Simulation summary

copper zinc gallium selenide CuZnGaSe3 (space group Cm) | MS2 (remark: doubtful: it includes the strain energy of another functional's geometry) | ΔEf -0.49 eV/atom
TiNi2Ga (space group P4/mmm) | MS0 (remark: doubtful: it includes the strain energy of another functional's geometry) | ΔEf -0.46 eV/atom; vs observed: TiNi2Ga (Fm-3m): formation enthalpy -170 kJ/mol, or -0.4405 eV/atom (298 K, direct reaction calorimetry)
barium lead telluride BaPbTe2 (space group R3m) | DFT-PBEsol | ΔEf -1.00 eV/atom
Cs2SrZn2SeS3 (space group Cm) | DFT-r2SCAN | ΔEf -1.47 eV/atom
LiRuGa2 (space group Fm-3m) | DFT-HSE06 (remark: doubtful: it includes the strain energy of another functional's geometry) | ΔEf -0.40 eV/atom
CaGeIn4O8 (space group R3m) | PBEsol+D3(BJ) (remark: doubtful: it includes the strain energy of another functional's geometry) | ΔEf -1.81 eV/atom
Al2S2Te (space group I41md) | DFT-r2SCAN | ΔEf -1.04 eV/atom
GeHf2C3 (space group P3m1) | DFT-r2SCAN | ΔEf -0.14 eV/atom
lanthanum zinc silicide LaZn3Si (space group I4mm) | DFT-HSE06 | ΔEf -0.50 eV/atom
MoGe (space group Pm-3m) | DFT-r2SCAN | ΔEf 0.20 eV/atom
Lu2HfZrN2O4 (space group C2) | DFT-r2SCAN | ΔEf -3.01 eV/atom
Cd2HgMgS4 (space group Pmm2) | r²SCAN+D3(BJ)+SOC | ΔEf -0.92 eV/atom